Computed values

[DFT-r2SCAN] corundum-type Rh2O3, +1.6% biaxial strain in the (0001) plane: directional harmonic mean hole mass ⟨1/m_h*⟩⁻¹ = 2.212 m_0, strain energy = 5.727 meV atom⁻¹, average in-plane stress (σ_xx + σ_yy)/2 (tensile > 0) = 5.401 GPa
[DFT-PBEsol] zinc blende SiGe, +0.75% biaxial strain in the (001) plane: directional harmonic mean hole mass ⟨1/m_h*⟩⁻¹ = 0.134 m_0, strain energy = 1.103 meV atom⁻¹, average in-plane stress (σ_xx + σ_yy)/2 (tensile > 0) = 1.091 GPa
[DFT-r2SCAN] PtCo3Si4 in Amm2: net magnetic moment μ = 0.2 μ_B/atom
[DFT (LDA)] ScGaN2 in Fd-3m (remark: doubtful: it includes the strain energy of another functional's geometry): E_form = -1.3 eV per atom
[DFT-PBEsol] Li2FeP2S6 in P312, +1.5% biaxial strain in the (0001) plane: net magnetic moment μ = 0.4 μ_B/atom
[DFT-r2SCAN] Sr2HfRuO6 in I4/m (remark: doubtful: it includes the strain energy of another functional's geometry): E_form = -2.9 eV per atom
[GLLB-SC] TiCl4 in P2/c (remark: doubtful): conduction-band effective mass = 4.37 m_0
[DFT-PBE] CuAu-ordered Ga2PAs, +0.8% biaxial strain in the (001) plane: conduction-band effective mass = 0.05 m_0
[GLLB-SC] Ca2PbSnF8 in P4mm: conduction-band effective mass = 0.67 m_0
[DFT (LDA)] CoNiBr4, two-dimensional crystal, +0.75% biaxial strain in its plane: electron work function = 5.8 eV
[DFT-PBE] ZrSiC2 in P3m1: cell volume per atom = 13 A^3/atom
[DFT-PBEsol] MoAl12 in Im-3: a = 7.541 Å, mass per unit volume = 3.250 g cm⁻³, ⟨d_NN⟩ = 2.715 Å, shortest Mo–neighbor distance in the first coordination shell = 2.715 Å, maximum first-shell bond length around molybdenum = 2.715 Å [experiment: a = 7.575 Å (body-centred cubic), density = 3.28 g/cm³ (pycnometric)]
[DFT-PBE] Cd5Zn3Te8 in Cm: directional harmonic mean hole mass ⟨1/m_h*⟩⁻¹ = 0.164 m_0
[PBE+D3(BJ)] ZrTe2 in P-3m1, -1% biaxial strain in the (0001) plane: a = 3.825 Å, length of lattice vector c = 6.544 Å, mass per unit volume = 6.938 g cm⁻³, ⟨d_NN⟩ = 2.875 Å, shortest Te–neighbor distance in the first coordination shell = 2.875 Å, maximum first-shell bond length around tellurium = 2.875 Å [experiment: unstrained ZrTe2 (P-3m1): a = 3.945, c = 6.624 Å, density = 6.38 g/cm³]
[DFT-PBEsol] paraelectric LiNbO3 in R-3c: mass per unit volume = 4.642 g cm⁻³, ⟨d_NN⟩ = 1.972 Å, a = 5.184 Å, length of lattice vector c = 13.64 Å, shortest interatomic distance involving Nb = 1.979 Å [experiment: a = 5.138, c = 13.499 Å (diffraction); LiNbO3 (trigonal, R3c): density = 4.64 g/cm³ (X-ray density)]
[MACE-MPA-0 (machine-learned potential)] CuInIr4O8 in F-43m (remark: without LO-TO splitting): highest-frequency Γ mode without LO–TO splitting = 404 1/cm
[MACE-MPA-0 (machine-learned potential)] HfSi5N8 in Pm (remark: without LO-TO splitting): highest-frequency Γ mode without LO–TO splitting = 986 1/cm
[DFT-PBEsol] rock salt CaSe: theoretical bandgap energy = 1.9 eV [experiment: band gap = 3.85 eV]
[r²SCAN+rVV10] PtSeTe in P3m1, at 1.5 GPa (remark: without LO-TO splitting): highest-frequency Γ mode without LO–TO splitting = 195 1/cm
[DFT (LDA)] WSTe in R3m: lowest zone-center optical phonon frequency (negative if imaginary) = 151.8 1/cm
[PW91] Ti2HgN2 in P4mm: theoretical bandgap energy = 0.0 eV
[DFT-HSE06] BaO in P4/nmm: theoretical bandgap energy = 4.9 eV [experiment: BaO (rocksalt, Fm-3m): band gap = 4.0 eV]
[revTPSS] NaLi7O4 in Cm, +1% biaxial strain in the (010) plane, other dimensions held (remark: doubtful): directional harmonic mean hole mass ⟨1/m_h*⟩⁻¹ = 2.342 m_0
[DFT-PBEsol] hcp Li: bulk modulus = 14 GPa [experiment: Li (bcc, Im-3m): bulk modulus = 12.1 GPa (single crystal, from stiffness constants)]
[DFT-r2SCAN] ZrWO5 in Amm2: theoretical direct band gap = 0.622 eV
[DFT-PBE] Hg6Si2O7, sheet, -2.4% uniaxial strain along a shortest lattice vector: theoretical bandgap energy = 2.0 eV
[GW (G₀W₀@PBE)] zinc-blende AlAs in F-43m, +2.4% uniaxial strain along [001]: theoretical direct band gap = 2.574 eV [experiment: unstrained AlAs (F-43m): smallest direct gap = 3.0 eV (298 K)]
[PET-OMat-S (machine-learned potential)] CuO in P42/mmc, +2% uniaxial strain along [100], other dimensions held: strain energy = 2.821 meV atom⁻¹, stress along the uniaxial loading direction (positive for tension) = 3.923 GPa
[DFT-PBEsol] BaSrHf2O6 in Cmmm, -0.75% uniaxial strain along [100]: maximum first-shell bond length around barium = 3.126 Å, ⟨ε_⊥⟩ = 0.135 %
[DFT (LDA)] Nb2WVO8 in Cmm2: net magnetic moment μ = 0.2 μ_B/atom
[GW (G₀W₀@PBE)] LaScO3 in P3m1: theoretical bandgap energy = 5.3 eV [experiment: LaScO3 (Pnma): band gap = 6.0 eV (onset of optical conductivity)]
[PBE+D3(BJ)] CdHfBr6 in R3: mass per unit volume = 5.144 g cm⁻³, ⟨d_NN⟩ = 2.642 Å, a = 6.773 Å, length of lattice vector c = 18.78 Å, mean Hf-site bond distance (CN = 6) = 2.622 Å